{"formula": "Pb7S4Se3", "sg": "R-3m", "case": "R-3m order with 14% unlike pairs", "xc": "PET-OMat-S (machine-learned potential)", "atomic volume [A^3/atom]": 28.3}
{"formula": "CoSb", "sg": "P63/mmc", "case": "on the lattice of CoAs", "xc": "r²SCAN", "magnetization M [μ_B/atom]": 0.00}
{"formula": "YGaTl", "sg": "P-62m", "xc": "r²SCAN", "average DOS within approximately ±0.2 eV of the Fermi level [states/eV per atom]": 0.584}
{"formula": "Ru3Ir2Co", "sg": "P-3m1", "case": "+0.75% uniaxial strain along [0001]", "xc": "PBEsol", "atomic volume [A^3/atom]": 13.2}
{"formula": "CrVSe2Te2", "sg": "P-6m2", "case": "-1.5% biaxial strain in the (0001) plane", "xc": "rev-vdW-DF2", "out-of-plane strain normal to (0001) [%]": 1.091}
{"formula": "RbPbI2Br", "sg": "Pmmm", "xc": "revTPSS", "atomic volume [A^3/atom]": 45.3}
{"formula": "Fe2CoNi", "sg": "Pmmm", "xc": "EAM (force field)", "atomic volume [A^3/atom]": 11.4}
{"formula": "monoclinic GaAlO3", "sg": "C2/m", "case": "+1.6% uniaxial strain along [100], other dimensions held", "xc": "PBEsol", "calculated band gap [eV]": 3.20, "expt.": "GaAlO3 (alloy, R-3c): band gap = 6.45 eV (film, XPS energy-loss onset)"}